Formula & Space group & System & Method & Result & expt. \\
\hline
AlAsGaN & P222$_1$ & (010) in-plane biaxial strain of +2%, no out-of-plane cell relaxation & PBEsol & calculated band gap 0.00 eV & - \\
Rh-Pt-Cu compound RhPt$_2$Cu & Pmmm & - & HSE06 & minimum optical phonon frequency ω$_{min}$ at the Γ point (imaginary modes negative) 63.66 1/cm & - \\
tungsten nitride (WN) & P6$_3$mc & - & HSE06 & density of states within about 0.4 eV of the Fermi energy 0.273 states/eV per atom & - \\
scandium yttrium aluminum nitride (Sc$_2$YAl$_3$N$_6$) & P3m1 & - & N12 & ΔH$_f$ -1.25 eV per atom & - \\
vanadium chromium boride (V$_3$CrB$_8$) & P6/mmm & - & r2SCAN & net spin moment 0.07 μB per atom & - \\
yttrium zirconium fluoride (YZrF$_6$) & Fm$\bar{3}$m & +1% [110] uniaxial strain & OFR2 & density of states within about 0.2 eV of the Fermi energy 0.953 states/eV per atom & - \\
SrCa2In2As4 & C2/m & - & PBEsol & v$_t$ (polycrystal) 2.215 km/s; Debye temperature from elastic constants 240.2 K & - \\
CsTlO2 & R-3m & -1.5% biaxial strain in the (0001) plane & r2SCAN & calculated band gap 1.54 eV & - \\
MgCN2 & R-3m & -2% biaxial strain in the (0001) plane & GW (G0W0@PBEsol) & calculated band gap 6.05 eV & - \\
ordered PbSnSe$_{0.5}$Te$_{1.5}$ & R$\bar{3}$m & - & r2SCAN & mean atomic volume 32.2 Å³/atom & - \\
orthorhombic tridymite (O$_2$Si) & C222$_1$ & biaxially strained by -1% in the (001) plane & non-SCC DFTB (tight binding) & mean atomic volume 13.6 Å³/atom & unstrained O2Si (C2221): volume = 15.08 Å³/atom (diffraction) \\
As$_2$Ga$_2$In$_5$P$_5$ & R3m & biaxially strained by +1.5% in the (0001) plane & HSE06 & minimum optical phonon frequency ω$_{min}$ at the Γ point (imaginary modes negative) 32.10 1/cm & - \\
lead cadmium tin selenide (Pb$_2$CdSn$_3$Se$_6$) & C2/m & - & PBEsol & minimum optical phonon frequency ω$_{min}$ at the Γ point (imaginary modes negative) 24.12 1/cm & - \\
potassium yttrium lutetium telluride (K$_3$YLu$_2$Te$_6$) & C2/m & - & r²SCAN+rVV10 & hole eff. mass (directional harmonic avg.) 0.334 m_0; mixing enthalpy with respect to R$\bar{3}$m KLuTe$_2$ and R$\bar{3}$m KYTe$_2$ 0.735 meV per atom & - \\
HfRhPdSn & F-43m & - & r2SCAN & ΔH$_f$ -0.74 eV per atom & - \\
scandium zirconium titanium phosphide (ScZrTi$_2$P$_2$) & I4mm & - & MACE-MPA-0 (machine-learned potential) & mean atomic volume 16.5 Å³/atom & - \\